{"compound": "NaVSi2O6", "space_group": "C2/c", "experiment": "bulk modulus 114.7 GPa (single crystal, single-crystal XRD in diamond-anvil cell to 11 GPa)", "method": "HSEsol", "B_0 [GPa]": 129}
{"compound": "CsCl-type thallium chloride", "experiment": "bulk modulus 23.8 GPa", "method": "PBEsol", "B_0 [GPa]": 30}
{"compound": "B2 cesium iodide", "experiment": "bulk modulus 12.6 GPa", "method": "LDA", "B_0 [GPa]": 17}
{"compound": "Ta2AlC MAX phase", "space_group": "P63/mmc", "experiment": "bulk modulus 251 GPa (by compression in a diamond-anvil cell)", "method": "rVV10", "B_0 [GPa]": 193}
{"compound": "Ni3P", "space_group": "I-4", "experiment": "bulk modulus 195 GPa (295 K, synchrotron XRD in a diamond anvil cell with neon)", "method": "HSE06+D3", "B_0 [GPa]": 223}
{"compound": "Zr3Al", "space_group": "Pm-3m", "method": "r2SCAN+rVV10", "B_0 [GPa]": 104}
{"compound": "K2Cd(CN)4", "space_group": "Fd-3m", "method": "r2SCAN+D4", "B_0 [GPa]": 18}
{"compound": "BaZnF4", "space_group": "Cmc21", "method": "vdW-DF-cx, Reuss's bound, as under hydrostatic pressure", "B_0 [GPa]": 53}
{"compound": "BaSO4", "space_group": "Pnma", "experiment": "bulk modulus 54.5 GPa (barite, isotropic polycrystal average)", "method": "r2SCAN", "B_0 [GPa]": 58}
{"compound": "cubic scandium fluoride", "experiment": "bulk modulus 60 GPa (powder, high-pressure diffraction in silicone oil)", "method": "r2SCANh", "B_0 [GPa]": 100}
{"compound": "hcp titanium", "experiment": "bulk modulus 105.1 GPa (300 K)", "method": "r2SCAN", "B_0 [GPa]": 117}
{"compound": "A15 V3Ge", "space_group": "Pm-3n", "experiment": "bulk modulus 173 GPa (4.2 K)", "method": "AM05", "B_0 [GPa]": 203}
{"compound": "matlockite-type strontium fluorochloride", "space_group": "P4/nmm", "experiment": "bulk modulus 61 GPa", "method": "HSE06", "B_0 [GPa]": 50}
{"compound": "monoclinic cesium dihydrogen phosphate", "space_group": "P21/m", "method": "vdW-DF2, Reuss's bound, as under hydrostatic pressure", "B_0 [GPa]": 22}
{"compound": "orthorhombic lanthanum gallate", "space_group": "Pnma", "experiment": "bulk modulus 172 GPa (isothermal equation of state from diffraction to 2.2 GPa)", "method": "RPBE", "B_0 [GPa]": 141}
{"compound": "B2 cesium bromide", "experiment": "bulk modulus 16.7 GPa", "method": "r2SCANh", "B_0 [GPa]": 16}
{"compound": "η-TiNi3", "space_group": "P63/mmc", "method": "OFR2", "B_0 [GPa]": 217}
{"compound": "rocksalt sodium fluoride", "space_group": "Fm-3m", "experiment": "bulk modulus 48 GPa (rocksalt, adiabatic)", "method": "BEEF-vdW", "B_0 [GPa]": 44}
{"compound": "zincblende cadmium sulfide", "space_group": "F-43m", "experiment": "CdS (wurtzite, P63mc): bulk modulus 62 GPa (298 K)", "method": "OFR2", "B_0 [GPa]": 63}
{"compound": "potassium niobate", "space_group": "Pm-3m", "experiment": "KNbO3 (orthorhombic, Amm2): bulk modulus 143 GPa (300 K, isothermal, Murnaghan fit up to 12 GPa, X-ray diffraction under pressure)", "method": "vdW-DF3-opt2", "B_0 [GPa]": 186}
{"compound": "GaV4S8", "space_group": "F-43m", "experiment": "bulk modulus 116.3 GPa (single crystal, 295 K, single-crystal synchrotron X-ray diffraction in a diamond anvil cell)", "method": "r2SCAN+D4", "B_0 [GPa]": 85}
{"compound": "stibnite (antimony trisulfide)", "experiment": "bulk modulus 27.2 GPa (300 K, synchrotron powder XRD)", "method": "vdW-DF-cx, Reuss's bound, as under hydrostatic pressure", "B_0 [GPa]": 31}
{"compound": "MgO", "space_group": "Fm-3m", "experiment": "bulk modulus 160 GPa (cubic)", "method": "revPBE+D3", "B_0 [GPa]": 160}
{"compound": "calcium tungstate", "space_group": "I41/a", "experiment": "bulk modulus 76.5 GPa (scheelite, single crystal, 298 K, adiabatic)", "method": "SCAN", "B_0 [GPa]": 93}